Relaxed structures from a DFT study of Ag on B's site in BP (F-43m)

They can include metastable forms and reference structures, such as a clean host or a free molecule. Learned potentials proposed many of the starting structures, and made any amorphous part.

A periodic cell (AgB26P27, charge -1, net moment 1 μB), relaxed in DD-RSH-CAM with forces of up to 0.16 eV/Å left:
54
Lattice="-6.8043 0 6.8043 0 6.8043 6.8043 -6.8043 6.8043 0" pbc="T T T"
B -4.534 2.271 2.269
B -6.796 4.524 2.301
B -9.082 6.813 2.301
B -4.515 6.811 2.302
B -6.802 9.1 2.302
P -3.397 3.41 3.399
P -5.666 5.678 3.406
P -7.932 7.945 3.406
B -6.815 2.312 4.503
B -9.069 4.542 4.545
B -4.528 4.544 4.551
B -6.798 6.812 4.551
B -9.069 9.08 4.551
P -5.673 3.405 5.667
P -7.936 5.675 5.67
P -3.389 5.687 5.668
P -10.209 7.936 5.668
P -5.662 7.948 5.671
P -7.924 10.218 5.667
B -9.093 2.305 6.794
B -4.526 2.285 6.81
B -6.799 4.544 6.813
B -9.069 6.811 6.814
B -4.529 6.813 6.814
B -6.799 9.079 6.813
B -9.071 11.339 6.81
P -7.934 3.401 7.93
P -10.215 5.677 7.929
P -5.664 5.679 7.938
P -7.933 7.945 7.939
P -3.384 7.947 7.93
P -10.201 10.214 7.933
P -5.665 10.222 7.93
P -12.356 8.069 8.111
P -8.043 12.362 8.108
B -9.065 4.549 9.073
B -6.799 6.811 9.08
B -9.065 9.077 9.082
B -11.338 11.35 9.082
P -7.932 5.678 10.209
P -10.206 7.929 10.203
P -5.666 7.945 10.208
P -12.487 10.209 10.202
P -7.916 10.219 10.202
P -10.196 12.499 10.201
B -9.101 6.83 11.306
B -11.334 9.081 11.349
B -13.587 11.311 11.308
B -11.301 13.598 11.306
P -8.125 8.147 12.29
P -12.277 12.279 12.289
P -10.201 10.213 12.492
Ag -6.795 6.816 13.501
B -11.31 11.317 13.598

A periodic cell (AgB26P27, charge -2), relaxed in DD-RSH-CAM with forces of up to 0.14 eV/Å left:
54
Lattice="-6.8043 0 6.8043 0 6.8043 6.8043 -6.8043 6.8043 0" pbc="T T T"
B -6.815 4.515 2.3
B -9.091 6.793 2.302
B -4.516 6.819 2.301
P -3.401 3.404 3.397
P -5.673 5.674 3.389
P -7.934 7.937 3.389
B -9.072 4.536 4.546
B -4.538 4.542 4.544
B -6.804 6.806 4.544
B -9.069 9.069 4.544
B -4.535 9.075 4.546
P -5.67 3.396 5.669
P -7.939 5.671 5.67
P -3.389 5.672 5.668
P -10.218 7.939 5.668
P -5.668 7.94 5.67
P -7.937 10.215 5.668
B -6.802 4.537 6.812
B -9.075 6.807 6.812
B -4.532 6.804 6.812
B -11.313 9.107 6.83
B -6.805 9.074 6.812
B -9.1 11.306 6.829
P -7.932 3.391 7.933
P -10.222 5.676 7.934
P -5.667 5.671 7.941
P -7.94 7.94 7.941
P -3.385 7.935 7.934
P -10.206 10.207 7.91
P -5.674 10.221 7.934
P -12.342 8.079 8.086
P -8.073 12.333 8.089
B -9.066 4.544 9.072
B -6.803 6.805 9.083
B -13.596 9.096 9.103
B -9.073 9.075 9.084
B -4.541 9.067 9.072
B -11.338 11.341 9.084
P -7.936 5.673 10.218
P -10.208 7.916 10.205
P -5.671 7.938 10.218
P -12.496 10.207 10.205
P -7.914 10.209 10.205
P -10.203 12.5 10.205
B -9.102 6.834 11.318
B -6.828 9.107 11.322
B -13.583 11.308 11.322
B -11.31 13.581 11.319
P -8.111 8.122 12.309
P -12.3 12.294 12.309
P -10.206 10.208 12.493
Ag -6.807 6.802 13.531
B -9.093 9.099 13.598
B -11.318 11.317 13.598

A periodic cell (AgB26P27, net moment 2 μB), relaxed in DD-RSH-CAM with forces of up to 0.17 eV/Å left:
54
Lattice="-6.8043 0 6.8043 0 6.8043 6.8043 -6.8043 6.8043 0" pbc="T T T"
B -2.312 2.317 0.019
B -4.491 4.49 0.019
B -2.281 0.01 2.287
B -4.542 2.262 2.288
B -0.007 2.287 2.288
B -6.796 4.519 2.288
B -2.261 4.545 2.288
B -4.522 6.796 2.287
P -3.401 3.403 3.405
P -5.674 5.675 3.399
P -7.933 7.936 3.399
B -6.82 2.307 4.52
B -9.069 4.54 4.547
B -4.538 4.54 4.543
B -11.306 6.792 4.52
B -6.804 6.805 4.544
B -2.301 6.819 4.52
B -9.069 9.07 4.543
B -4.539 9.071 4.547
B -6.788 11.304 4.521
P -5.678 3.411 5.668
P -7.936 5.674 5.671
P -3.406 5.679 5.668
P -10.201 7.932 5.668
P -5.671 7.937 5.671
P -7.929 10.2 5.668
B -4.515 2.293 6.793
B -6.805 4.543 6.816
B -2.288 4.513 6.793
B -9.069 6.804 6.816
B -4.538 6.807 6.816
B -6.802 9.068 6.815
P -7.941 3.41 7.938
P -10.202 5.668 7.938
P -5.673 5.675 7.941
P -7.935 7.935 7.941
P -3.406 7.943 7.938
P -10.206 10.207 7.935
P -5.666 10.2 7.938
P -12.337 8.084 8.088
P -8.075 12.331 8.088
B -4.539 4.54 9.079
B -6.804 6.805 9.088
B -9.068 9.071 9.079
P -7.93 5.678 10.223
P -10.213 7.934 10.201
P -5.678 7.933 10.223
P -12.482 10.199 10.2
P -7.93 10.216 10.2
P -10.199 12.481 10.201
P -8.165 8.175 12.319
P -12.246 12.24 12.319
P -10.206 10.208 12.484
Ag -6.804 6.805 13.459

A periodic cell (AgB26P27), relaxed in DD-RSH-CAM:
54
Lattice="-6.8043 0 6.8043 0 6.8043 6.8043 -6.8043 6.8043 0" pbc="T T T"
B -4.534 2.266 2.271
B -6.788 4.519 2.304
B -2.269 4.541 2.271
B -9.079 6.817 2.3
B -4.528 6.794 2.3
B -6.819 9.092 2.304
P -3.402 3.403 3.404
P -5.668 5.67 3.425
P -7.939 7.941 3.425
B -9.073 4.536 4.545
B -4.535 9.075 4.545
B -4.529 4.533 4.558
B -6.804 6.805 4.557
B -9.078 9.078 4.558
P -5.686 3.401 5.667
P -7.942 5.67 5.674
P -3.395 5.687 5.669
P -10.212 7.923 5.669
P -5.665 7.941 5.674
P -7.921 10.209 5.667
B -4.559 2.251 6.787
B -6.806 4.538 6.814
B -2.244 4.555 6.787
B -9.075 6.802 6.815
B -4.532 6.809 6.815
B -6.801 9.072 6.814
P -7.942 3.4 7.931
P -10.218 5.668 7.929
P -5.669 5.673 7.936
P -7.938 7.938 7.936
P -3.39 7.942 7.929
P -5.666 10.211 7.931
P -10.206 10.208 7.958
P -12.377 8.053 8.136
P -8.035 12.362 8.136
B -4.542 4.544 9.081
B -6.804 6.805 9.075
B -9.065 9.067 9.081
P -7.937 5.672 10.202
P -10.208 7.93 10.206
P -5.671 7.939 10.203
P -12.486 10.205 10.206
P -7.926 10.21 10.206
P -10.203 12.485 10.206
B -9.105 6.815 11.3
B -4.503 6.796 11.3
B -6.814 9.111 11.298
B -13.598 11.304 11.298
P -8.128 8.145 12.293
P -12.284 12.27 12.293
P -10.206 10.207 12.494
Ag -6.804 6.805 13.503
B -9.098 9.106 13.599
B -11.313 11.309 13.599

A periodic cell (AgB26P27, charge +2, net moment 2 μB), relaxed in DD-RSH-CAM:
54
Lattice="-6.8043 0 6.8043 0 6.8043 6.8043 -6.8043 6.8043 0" pbc="T T T"
B -2.292 2.296 0.011
B -4.511 4.51 0.011
B -2.289 0.028 2.295
B -4.533 2.272 2.271
B -0.022 2.293 2.296
B -6.781 4.514 2.296
B -2.27 4.535 2.271
B -4.514 6.778 2.295
P -3.401 3.403 3.401
P -5.674 5.674 3.419
P -7.933 7.937 3.419
B -4.516 0.026 4.513
B -6.782 2.291 4.513
B -2.269 2.272 4.541
B -4.534 4.535 4.541
B -0.021 4.516 4.513
B -6.804 6.805 4.549
B -2.287 6.78 4.513
B -9.072 4.536 4.551
B -4.535 9.075 4.551
P -5.679 3.418 5.669
P -7.937 5.673 5.672
P -3.416 5.68 5.669
P -10.192 7.931 5.669
P -5.671 7.937 5.672
P -7.928 10.193 5.669
B -4.533 2.273 6.766
B -6.806 4.543 6.81
B -2.27 4.534 6.766
B -9.069 6.802 6.81
B -4.539 6.809 6.81
B -6.801 9.068 6.81
P -7.937 3.413 7.929
P -10.198 5.67 7.928
P -5.673 5.677 7.932
P -7.934 7.934 7.932
P -3.409 7.941 7.928
P -5.67 10.198 7.929
P -10.206 10.208 7.973
P -12.306 8.111 8.143
P -8.106 12.304 8.143
B -4.548 4.549 9.079
B -6.804 6.805 9.07
B -9.059 9.062 9.079
P -7.934 5.673 10.188
P -10.203 7.947 10.213
P -5.673 7.938 10.188
P -12.47 10.21 10.212
P -7.941 10.205 10.212
P -10.209 12.468 10.213
P -8.146 8.153 12.276
P -12.265 12.262 12.276
P -10.206 10.207 12.488
Ag -6.804 6.805 13.561

A periodic cell (AgB26P27, charge +2), relaxed in DD-RSH-CAM:
54
Lattice="-6.8043 0 6.8043 0 6.8043 6.8043 -6.8043 6.8043 0" pbc="T T T"
B -2.33 2.332 0.057
B -4.473 4.474 0.057
B -2.267 0.029 2.261
B -4.546 2.259 2.311
B -0.022 2.274 2.264
B -6.781 4.533 2.264
B -2.257 4.548 2.311
B -4.536 6.777 2.261
P -3.401 3.403 3.414
P -5.677 5.678 3.408
P -7.931 7.933 3.408
B -6.817 2.315 4.529
B -9.065 4.543 4.545
B -4.539 4.54 4.539
B -11.305 6.806 4.535
B -6.804 6.805 4.542
B -2.303 6.805 4.535
B -9.068 9.071 4.539
B -4.542 9.068 4.545
B -6.791 11.296 4.529
P -5.686 3.429 5.669
P -7.934 5.677 5.671
P -3.425 5.684 5.671
P -10.182 7.926 5.67
P -5.673 7.934 5.671
P -7.922 10.182 5.669
B -4.527 2.281 6.754
B -2.276 4.526 6.754
B -6.808 4.551 6.818
B -9.061 6.801 6.819
B -4.546 6.81 6.819
B -6.799 9.06 6.818
P -7.944 3.434 7.946
P -10.178 5.664 7.946
P -5.676 5.679 7.945
P -7.931 7.932 7.945
P -3.43 7.947 7.947
P -5.663 10.177 7.946
P -10.206 10.208 7.96
P -12.336 8.082 8.074
P -8.076 12.333 8.074
B -4.542 4.54 9.074
B -6.804 6.805 9.093
B -9.065 9.07 9.074
P -7.918 5.686 10.234
P -5.69 7.925 10.234
P -10.215 7.953 10.201
P -12.468 10.189 10.194
P -7.943 10.226 10.194
P -10.197 12.462 10.201
P -8.215 8.23 12.345
P -12.196 12.185 12.345
P -10.206 10.207 12.474
Ag -6.804 6.805 13.347
